DFT results

DFT (r2SCAN) run on ThO2 in No. 62 finished: clamped-ion permittivity ε_∞ computed with the r2SCAN functional = 5.00; vs experiment: ThO2 (Fm-3m): electronic permittivity 4.7 (295 K, infrared ellipsometry)
DFT (r2SCAN) run on InScBaBr6 in No. 4 finished: clamped-ion permittivity ε_∞ computed with the r2SCAN functional = 4.01
DFT (r2SCAN) run on MgCsSb in No. 194 finished: clamped-ion permittivity ε_∞ computed with the r2SCAN functional = 6.55
DFT (r2SCAN) run on SrC4O4 in No. 119 finished: clamped-ion permittivity ε_∞ computed with the r2SCAN functional = 2.91
DFT (r2SCAN) run on fluorite ZrO2 finished: clamped-ion permittivity ε_∞ computed with the r2SCAN functional = 5.31; vs experiment: electronic permittivity 4.8 (cubic)
DFT (r2SCAN) run on post-perovskite SnCaO3 finished: clamped-ion permittivity ε_∞ computed with the r2SCAN functional = 3.92
DFT (r2SCAN) run on Mg2CaSb2 in No. 164 finished: clamped-ion permittivity ε_∞ computed with the r2SCAN functional = 8.90
DFT (r2SCAN) run on CaHF in No. 62 finished: clamped-ion permittivity ε_∞ computed with the r2SCAN functional = 3.03
DFT (r2SCAN) run on Cu2IBr in I-42d finished: clamped-ion permittivity ε_∞ computed with the r2SCAN functional = 5.43
DFT (r2SCAN) run on Pb2Rb2O3 in No. 199 finished: clamped-ion permittivity ε_∞ computed with the r2SCAN functional = 4.50
DFT (r2SCAN) run on MoLi6N4 in No. 137 finished: clamped-ion permittivity ε_∞ computed with the r2SCAN functional = 4.71
DFT (r2SCAN) run on zinc-blende BePo in F-43m finished: clamped-ion permittivity ε_∞ computed with the r2SCAN functional = 8.37
DFT (r2SCAN) run on MoNbCsO6 in No. 74 finished: clamped-ion permittivity ε_∞ computed with the r2SCAN functional = 5.78
DFT (r2SCAN) run on AgBi(CO3)2 in R-3 finished: clamped-ion permittivity ε_∞ computed with the r2SCAN functional = 3.76
DFT (r2SCAN) run on CuNa2KO2 in No. 107 finished: clamped-ion permittivity ε_∞ computed with the r2SCAN functional = 3.16
DFT (r2SCAN) run on Ac2SrO4 in No. 122 finished: clamped-ion permittivity ε_∞ computed with the r2SCAN functional = 4.31